Task: estimate the DFT-PBEsol result for Co<sub>2</sub>Cd<sub>2</sub>Ge in P-3m1, No. 164.
Answer: volume 15.5 Å3/atom

Q: What does MACE-MPA-0 (machine-learned potential) give for In<sub>3</sub>Al<sub>2</sub>As<sub>3</sub>Sb<sub>2</sub> in R3m, No. 160?
A: The bulk modulus B<sub>0</sub> is 48 GPa.

Q: What does DFT-PBEsol give for Cs2LiAlCl6 in Fm-3m (at 0.5 GPa) (remark: without LO-TO splitting)?
A: The highest-frequency Γ mode without LO–TO splitting is 342 cm⁻¹.

Q: What does DFT-HSE06 give for AuAlO2 in Pna21?
A: The mass per unit volume is 6.824 g/cc, the nearest-neighbor distance averaged over all atoms is 1.845 Å, the unit cell dimension a is 5.717 Å, the lattice constant b is 7.894 Å, the unit cell dimension c is 5.520 Å and the ⟨d⟩ from the Au site to its 4 NNs is 2.443 Å.

Task: estimate the r2SCAN+D3(BJ) result for AgHg2InSe4 in I-42m (-3% biaxial strain in the (001) plane, other dimensions held).
Answer: strain energy 19.30 meV per atom and mean in-plane normal stress in the tension-positive convention -3.888 GPa

Task: estimate the DFT-r2SCAN result for AgIn<sub>5</sub> in P-62m, No. 189.
Answer: volume 24.6 Å3/atom

Q: What does DFT-HSE06 give for Ga<sub>3</sub>B<sub>2</sub>As<sub>5</sub> in I-4m2, No. 119?
A: The computed bandgap is 0.97 eV.

Task: estimate the DFT-HSE06 result for cubic ZnSe (+1.5% uniaxial strain along [001]).
Answer: computed smallest valence-to-conduction band gap at the same k-point 2.380 eV
Experimentally, unstrained ZnSe (sphalerite, F-43m) has a band gap of 2.58 eV (at Γ).

Q: What does DFT-PBEsol give for CaMg<sub>2</sub>Sb<sub>2</sub> in P-3m1, No. 164?
A: The lowest zone-center optical phonon frequency (negative if imaginary) is 77.35 cm⁻¹, the Tr(κ<sub>L</sub>)/3 at 300 K is 5.043 W/m·K, the lattice thermal conductivity perpendicular to the c axis at 300 K is 5.037 W/m·K, the c-axis component of the lattice thermal conductivity tensor at 300 K is 5.055 W/m·K and the mean κ<sub>lat</sub> of the monoisotopic crystal at T = 300 K is 5.098 W/m·K.
In experiments on CaMg2Sb2 (P-3m1), the thermal conductivity is 4.55 W/(m K) (polycrystal, 295 K, laser flash).

Task: estimate the SevenNet-l3i5 (machine-learned potential) result for KB<sub>2</sub>AsO<sub>6</sub> in R-3, No. 148.
Answer: elastic stiffness constant C<sub>44</sub> 19.60 GPa, Poisson's ratio (Voigt–Reuss–Hill average) 0.244, longitudinal wave speed c<sub>L</sub> in a polycrystal 6.097 km/s, isotropic aggregate V<sub>S</sub> 3.547 km/s and elastic Debye temperature θ<sub>D</sub> 512.6 K

Q: What does DFT-HSE06 give for rutile VO<sub>2</sub> in P4<sub>2</sub>/mnm, No. 136 (+1.5% biaxial strain in the (110) plane)?
A: The largest on-site spin moment is 0.903 Bohr magnetons, the strain energy is 8.994 meV per atom and the mean in-plane normal stress in the tension-positive convention is 9.570 GPa.

Task: estimate the DFT-PBEsol result for CsCO3 in R-3c.
Answer: E<sub>f</sub> -1.43 eV per atom

Task: estimate the DFT-HSE06 result for In<sub>4</sub>AlPAs<sub>4</sub> in Imm2, No. 44.
Answer: E<sub>f</sub> -0.40 eV per atom

Q: What does DFT-PBEsol give for SrCaTi<sub>2</sub>N<sub>4</sub> in P4mm, No. 99?
A: The m<sub>h</sub>* (harmonic average over directions) is 0.349 m₀, the G<sub>H</sub> is 38.00 GPa, the isotropic Young's modulus in the Voigt–Reuss–Hill (VRH) scheme is 104.3 GPa, the elastic stiffness constant C<sub>11</sub> is 182.6 GPa and the elastic stiffness constant C<sub>12</sub> is 175.1 GPa.

Q: What does DFT-PBEsol give for VRhGa in I4mm, No. 107?
A: The volume is 13.4 Å3/atom.

Task: estimate the DFT-HSE06 result for CdZn3O4 in P-4m2 (-1% uniaxial strain along [001]) (remark: without LO-TO splitting).
Answer: highest-frequency Γ mode without LO–TO splitting 545 cm⁻¹

Q: What does DFT-r2SCAN give for Ti3TaZn2 in P-3m1 (on the lattice of Ti3TaSn2)?
A: The computed bandgap is 0.00 eV.

Q: What does DFT-PBEsol give for SrSnNb<sub>2</sub>O<sub>8</sub> in C2/m, No. 12?
A: The elastic Debye temperature θ<sub>D</sub> is 317.9 K.

Task: estimate the GFN1-xTB (tight binding) result for In<sub>2</sub>Al<sub>2</sub>PAs<sub>3</sub> in R3m, No. 160 (+1.12% shear strain between [1-100] and [11-20]).
Answer: strain energy 0.126 meV per atom and shear stress component 0.163 GPa

Task: estimate the DFT-PBEsol result for SrPbCdO<sub>2</sub>ICl in Cm, No. 8 (remark: without LO-TO splitting).
Answer: highest-frequency Γ mode without LO–TO splitting 513 cm⁻¹

Q: What does DFT-PBEsol give for Sn4S5 in I4/m?
A: The volume is 23.8 Å3/atom.

Q: What does HSE12 give for InSb3N2As2 in P3m1 (remark: doubtful: it relaxed to a cell whose proportions differ from the given one's by over 8%)?
A: The effective mass of electrons is 0.54 m₀.

Task: estimate the vdW-DF-cx result for NbF<sub>4</sub> in I4/mmm, No. 139.
Answer: density of states within about 0.2 eV of the Fermi energy 0.696 states/eV per atom

Q: What does DFT-PBEsol give for NaAlAsH in P6<sub>3</sub>mc, No. 186 (at 9 GPa)?
A: The low-frequency dielectric constant is 9.7.